PET-OMat-S (machine-learned potential) predicts that an ultrathin sheet of Sb₂S₃ (+0.5% biaxial strain in its plane) has a wavenumber of the lowest-lying optical phonon at the Brillouin zone centre (negative if imaginary) of 45.51 cm-1.
DFT (PBEsol) predicts that RbCl (Pm-3m) (+3.6% uniaxial strain along [110], other dimensions held) has a wavenumber of the lowest-lying optical phonon at the Brillouin zone centre (negative if imaginary) of 77.19 cm-1 and an average electronic part of the relative permittivity of 2.700. Measurements on unstrained RbCl (Fm-3m) find an electronic permittivity of 2.18 (square of refractive index).
DFT (PBE) gives fct CoPt a wavenumber of the lowest-lying optical phonon at the Brillouin zone centre (negative if imaginary) of 150.4 cm-1.
MACE-MPA-0+D3(BJ) (machine-learned potential) gives ZrTiS₂Se₂ (P3m1) (-4.5% biaxial strain in the (0001) plane) a wavenumber of the lowest-lying optical phonon at the Brillouin zone centre (negative if imaginary) of 30.56 cm-1.
SevenNet-l3i5 (machine-learned potential) gives InBN₂ (P3m1) a wavenumber of the lowest-lying optical phonon at the Brillouin zone centre (negative if imaginary) of 174.6 cm-1.
PET-MAD-S 1.6+D3(BJ) (machine-learned potential) gives AlB₅N₅P (Cm) a wavenumber of the lowest-lying optical phonon at the Brillouin zone centre (negative if imaginary) of 38.98 cm-1.
MEAM (force field) predicts that L10 CoNi (P4/mmm) (at 10 GPa) has a wavenumber of the lowest-lying optical phonon at the Brillouin zone centre (negative if imaginary) of 248.3 cm-1.
DFT (PBE) gives LiAg₂Cd (Fm3̄m) a wavenumber of the lowest-lying optical phonon at the Brillouin zone centre (negative if imaginary) of 84.31 cm-1.
MACE-MPA-0 (machine-learned potential) gives LuAlGa₂O₆ (Cm) (remark: doubtful) a wavenumber of the lowest-lying optical phonon at the Brillouin zone centre (negative if imaginary) of 89.46 cm-1.
PET-OMat-S (machine-learned potential) predicts that Pt₄Bi₇Sb (R3) has a wavenumber of the lowest-lying optical phonon at the Brillouin zone centre (negative if imaginary) of 32.72 cm-1.
PET-MAD-S 1.6 (machine-learned potential) predicts that HfSiO₄ (I4₁/amd) (+3.6% uniaxial strain along [100], other dimensions held) has a wavenumber of the lowest-lying optical phonon at the Brillouin zone centre (negative if imaginary) of 143.5 cm-1.
MACE-MPA-0 (machine-learned potential) gives Li2SbNbO6 (R-3) (+0.75% uniaxial strain along [0001]) a wavenumber of the lowest-lying optical phonon at the Brillouin zone centre (negative if imaginary) of 141.0 cm-1.
DFT (PBE) predicts that GaAl₂P₃ (P3m1) (on the lattice of GaAl2As3) has a wavenumber of the lowest-lying optical phonon at the Brillouin zone centre (negative if imaginary) of 88.08 cm-1.
PET-OMat-S (machine-learned potential) predicts that Mg₃FeB₈ (Cmmm) has a wavenumber of the lowest-lying optical phonon at the Brillouin zone centre (negative if imaginary) of 174.4 cm-1.
GFN1-xTB (tight binding) gives PtS2 (P-3m1) a wavenumber of the lowest-lying optical phonon at the Brillouin zone centre (negative if imaginary) of -239.2 cm-1.
DFT (PBE) gives In₅Sb₄As (Imm2) a wavenumber of the lowest-lying optical phonon at the Brillouin zone centre (negative if imaginary) of 34.70 cm-1.
DFT (PBE) gives an ultrathin sheet of NbReS₄ a wavenumber of the lowest-lying optical phonon at the Brillouin zone centre (negative if imaginary) of 145.1 cm-1.
SevenNet-l3i5 (machine-learned potential) predicts that NdFeCoGe₂ (I4̄m2) has a wavenumber of the lowest-lying optical phonon at the Brillouin zone centre (negative if imaginary) of 115.9 cm-1.
DFT (PBEsol) gives 3R-CaSi₂ (R3̄m) (-1.2% biaxial strain in the (0001) plane) a wavenumber of the lowest-lying optical phonon at the Brillouin zone centre (negative if imaginary) of 172.8 cm-1.
DFT (PBEsol) gives IrO₂ (Pa3̄) (+2% biaxial strain in the (111) plane, other dimensions held) a wavenumber of the lowest-lying optical phonon at the Brillouin zone centre (negative if imaginary) of 178.9 cm-1.
EAM (force field) predicts that WMoPt₂ (Pmm2) has a wavenumber of the lowest-lying optical phonon at the Brillouin zone centre (negative if imaginary) of 11.98 cm-1.
r2SCAN meta-GGA predicts that C15 LaAl₂ (at 1.5 GPa) has a wavenumber of the lowest-lying optical phonon at the Brillouin zone centre (negative if imaginary) of 109.7 cm-1.
DFT (PBE) gives Si-II (-1.2% uniaxial strain along [110]) a wavenumber of the lowest-lying optical phonon at the Brillouin zone centre (negative if imaginary) of 142.5 cm-1.
PET-OMat-S (machine-learned potential) predicts that A-type Lu₂O₃ (+0.75% biaxial strain in the (0001) plane) has a wavenumber of the lowest-lying optical phonon at the Brillouin zone centre (negative if imaginary) of 101.0 cm-1.
DFT (PBEsol) predicts that MgCd₂ZnO₄ (P3m1) has a wavenumber of the lowest-lying optical phonon at the Brillouin zone centre (negative if imaginary) of 35.52 cm-1.
rigid-ion Morse (force field) gives Sr2ZrTiO6 (Fm-3m) a wavenumber of the lowest-lying optical phonon at the Brillouin zone centre (negative if imaginary) of -74.22 cm-1.
EAM (force field) gives Fe₄Co₅Pt (Cmmm) a wavenumber of the lowest-lying optical phonon at the Brillouin zone centre (negative if imaginary) of 24.12 cm-1.
PBE+D3(BJ) predicts that BiI3 (P-31m) has a wavenumber of the lowest-lying optical phonon at the Brillouin zone centre (negative if imaginary) of 34.56 cm-1, an average electronic part of the relative permittivity of 6.821, a long-wavelength refractive index n_∞ averaged over polarisation directions of 2.612 and a birefringence Δn (n_e − n_o) of -0.327. Experimentally, BiI3 (R-3) has an electronic permittivity of 6.4 (along c), a refractive index of 3.13 (single crystal, at 1000 nm) and a size of the birefringence of 0.22 (single crystal, at 1200 nm, 295 K, uniaxial negative).
DFT (PBEsol) gives ScYAl₂N₄ (P2/m) a wavenumber of the lowest-lying optical phonon at the Brillouin zone centre (negative if imaginary) of 120.9 cm-1.
MACE-MPA-0 (machine-learned potential) predicts that MnFe₅Ni₆ (P4/mmm) has a wavenumber of the lowest-lying optical phonon at the Brillouin zone centre (negative if imaginary) of 55.69 cm-1.
WC predicts that Ti₂CdPb (Pmmm) (+1.5% biaxial strain in the (001) plane, other dimensions held) has a wavenumber of the lowest-lying optical phonon at the Brillouin zone centre (negative if imaginary) of 66.04 cm-1.
CHGNet 0.3.0 (machine-learned potential) predicts that CdZnSnO₄ (Pmc2₁) has a wavenumber of the lowest-lying optical phonon at the Brillouin zone centre (negative if imaginary) of 27.71 cm-1.